DFT results

PET-OMAD-S (machine-learned potential) predicts that tetragonal Al$_2$GaBN$_4$ in I$\bar{4}$2m, tetragonal has an E$_f$ of -1.10 eV/atom.

r2SCAN+rVV10 gives trigonal MnGe$_2$SeTe$_2$ in P3m1, trigonal (remark: not the ground state) a largest local magnetic moment (spin contribution) of 4.493 Bohr magnetons.

GAM predicts that trigonal Ga$_3$InPSb$_3$ in P3m1, trigonal has an E$_f$ of -0.07 eV/atom.

hybrid DFT (HSE06) gives tetragonal Cu$_3$V in I4/mmm, tetragonal (on the lattice of VNi3) a net spin moment of 0.61 μB per atom.

hybrid DFT (HSE06) gives rhombohedral AlAgS$_2$ in R$\bar{3}$m, rhombohedral (+2% biaxial strain in the (0001) plane) a calculated lowest direct band-gap energy E$_{dir}$ of 3.456 eV. In the lab, unstrained AlAgS2 (I-42d) shows a band gap of 3.13 eV (single crystal, room-temperature gap).

hybrid DFT (HSE06) predicts that orthorhombic tridymite (SiO2) in C2221 (+1% biaxial strain in the (001) plane) has a maximum first-shell bond length around oxygen of 1.610 angstrom.

DFT-LDA gives orthorhombic In$_2$Co$_3$Ge in Cmmm, orthorhombic an average volume per atom of 13.4 Å^3/atom.

PET-OMat-S (machine-learned potential) gives tetragonal AlNiCo$_2$ in P4/mmm, tetragonal (remark: without LO-TO splitting) a highest optical phonon frequency at Γ of 341 cm⁻¹.

HSE12 gives monoclinic Au$_4$K$_4$Se$_3$S in Pm, monoclinic a calculated electronic band gap of 3.16 eV.

HSE06+BSE predicts that rhombohedral AlLuO6Y2 in R-3 (biaxially strained by -1% in the (10-10) plane) has an index of refraction n at a wavelength of 589 nm accounting for electron-hole attraction of 2.089.

hybrid DFT (HSE06) gives Al2ZrTi in P4mm an E$_f$ of -0.19 eV/atom.

DFT (r2SCAN) predicts that tetragonal HfGeO$_4$ in I$\bar{4}$m2, tetragonal has an E$_f$ of -2.77 eV/atom.